DFT results

Compound	Space group	Case	Theory	Result	measured
β-HgS	F-43m	-	DFT (LDA)	shear modulus (VRH average) 15.81 GPa; Young's modulus (Voigt–Reuss–Hill average) 43.99 GPa; elastic stiffness constant C11 78.04 GPa; elastic stiffness constant C12 61.70 GPa; elastic stiffness constant C44 24.56 GPa; Hill-averaged Poisson ratio 0.391	C11 81.3 GPa (cubic), C12 62.2 GPa (cubic), C44 26.4 GPa (cubic)
ScGaN2	P3m1	on the lattice of ScInN2	DFT-PBE	shear modulus (VRH average) 56.81 GPa; Young's modulus (Voigt–Reuss–Hill average) 138.4 GPa; elastic stiffness constant C11 164.4 GPa; elastic stiffness constant C12 42.91 GPa; elastic stiffness constant C13 44.59 GPa	-
BN	P-6m2	-	rev-vdW-DF2	shear modulus (VRH average) 95.11 GPa; Young's modulus (Voigt–Reuss–Hill average) 232.1 GPa; elastic stiffness constant C11 881.7 GPa; elastic stiffness constant C12 199.6 GPa; elastic stiffness constant C13 -0.44 GPa	BN (hexagonal, P63/mmc): Young's modulus 35 GPa (ceramic, hot-pressed, perpendicular to pressing direction); BN (zincblende, F-43m): shear modulus 399 GPa (single crystal, Brillouin scattering)
MgGeO2	R-3m	-	SevenNet-l3i5 (machine-learned potential)	shear modulus (VRH average) 57.32 GPa; Young's modulus (Voigt–Reuss–Hill average) 155.9 GPa; elastic stiffness constant C11 242.6 GPa; elastic stiffness constant C12 111.1 GPa; elastic stiffness constant C13 168.4 GPa; elastic stiffness constant C33 371.1 GPa	-